Computed values

| crystal | space group | method | remark | result | observed |
|---|---|---|---|---|---|
| osmium dioxide | P4₂/mnm, no. 136 | B3LYP | - | volume per atom 11 Å³/atom | volume 10.75 Å³/atom (diffraction) |
| indium(III) bromide | C2/m, no. 12 | LAK | - | cell length a 6.877 Å; b-axis length 11.877 Å; lattice constant c 6.767 Å; β 109.25 degrees | a = 6.646, b = 11.641, c = 6.633 Å (diffraction, on the paper's own axes) |
| B2 ruthenium aluminide | - | B3LYP | - | net spin moment 0.0 Bohr magnetons per atom | - |
| ZnEu₂BaO₅ | Pnma, no. 62 | revPBE | - | E_form -2.3 eV/atom | - |
| Cu2MgSiS4 | Pmn21 | r2SCAN+rVV10 | - | cell length a 7.518 Å; b-axis length 6.379 Å; lattice constant c 6.153 Å | a = 7.563, b = 6.448, c = 6.179 Å (single crystal, single-crystal X-ray diffraction, on the paper's own axes) |
| CoSc₂ | I4/mcm, no. 140 | r²SCAN | in its own antiferromagnetic order | net spin moment 0.0 Bohr magnetons per atom | - |
| SnGa₄Se₇ | Pc, no. 7 | vdW-DF-cx | - | volume per atom 26 Å³/atom | volume 26.25 Å³/atom (293 K, diffraction) |
| γ-indium monoselenide | - | rev-vdW-DF2 | - | E_form -0.5 eV/atom | formation enthalpy -118 kJ/mol (rhombohedral, 298 K) |
| InRbS₂ | C2/c, no. 15 | optB88-vdW | - | cell length a 11.154 Å; b-axis length 11.155 Å; lattice constant c 15.669 Å; β 100.28 degrees | a = 11.065, b = 11.064, c = 15.58 Å (single crystal, 153 K, single-crystal X-ray diffraction, on the paper's own axes) |
| NiWO4 | P2/c | revPBE | - | volume per atom 11 Å³/atom | volume 10.65 Å³/atom (diffraction) |
| manganese distannide | I4/mcm, no. 140 | revPBE+D3 | in its own antiferromagnetic order | net spin moment 0.0 Bohr magnetons per atom | - |
| gallium antimonide | - | HSEsol | - | theoretical E_g^dir 0.89 eV | band gap 0.67 eV |
| Th₂Cu₃K₃S₇ | Cmcm, no. 63 | PBE | - | E_form -1.3 eV/atom | - |
| Gd4GaSbS9 | Aea2 | optB88-vdW | - | volume per atom 23 Å³/atom | volume 22.16 Å³/atom (293 K, diffraction) |
| BiVO₈Se₂ | P2₁/c, no. 14 | HSE06, corrected for spin-orbit coupling | it relaxed far from the starting structure | E_form -1.3 eV/atom | - |
| Ti₂GeC MAX phase | P6₃/mmc, no. 194 | RPBE | - | cell length a 3.109 Å; lattice constant c 13.120 Å | a = 3.078, c = 12.934 Å (298 K) |
| chalcopyrite cadmium silicon arsenide | I-42d, no. 122 | HSE06+D3 | - | theoretical E_g^dir 1.69 eV | band gap 1.51 eV (chalcopyrite) |
| cubic europium titanate | - | PBEsol | - | volume per atom 12 Å³/atom | volume 11.91 Å³/atom (diffraction) |
| rock-salt lead telluride | - | RPBE | - | ε_∞ 23.9 | electronic permittivity 32.8 (NaCl type, 300 K) |
| cubic cesium tin chloride | - | PBEsol | - | E_form -1.5 eV/atom | - |
| cubic diamond (carbon) | - | r2SCANh | - | volume per atom 6 Å³/atom | volume 5.67 Å³/atom (313 K, diffraction) |
| cubic perovskite strontium titanate | - | HSE06 | - | theoretical E_g^dir 3.72 eV | smallest direct gap 3.75 eV (cubic perovskite, Γ-Γ) |
| K | Im-3m | vdW-DF-cx | - | polycrystalline shear modulus G 1.28 GPa; effective isotropic Young modulus Y 3.40 GPa; Poisson's ratio (polycrystalline average) 0.327; elastic constant C11 3.8 GPa; elastic constant C12 3.0 GPa; elastic constant C13 3.0 GPa | shear modulus 1.3 GPa (bcc), Young's modulus 3.4 GPa, Poisson's ratio 0.35 (bcc), C11 3.7 GPa (300 K), C12 3.1 GPa (cubic, single crystal, 298 K, adiabatic) |
| spinel Ti₂LiO₄ | - | r2SCAN+D3 | without LO-TO splitting | highest Γ-point phonon frequency 645 cm-1 | Ti2LiO4 (Fd-3m): highest zone-centre phonon 625.4 cm⁻¹ (film, 294 K, polarised Raman scattering) |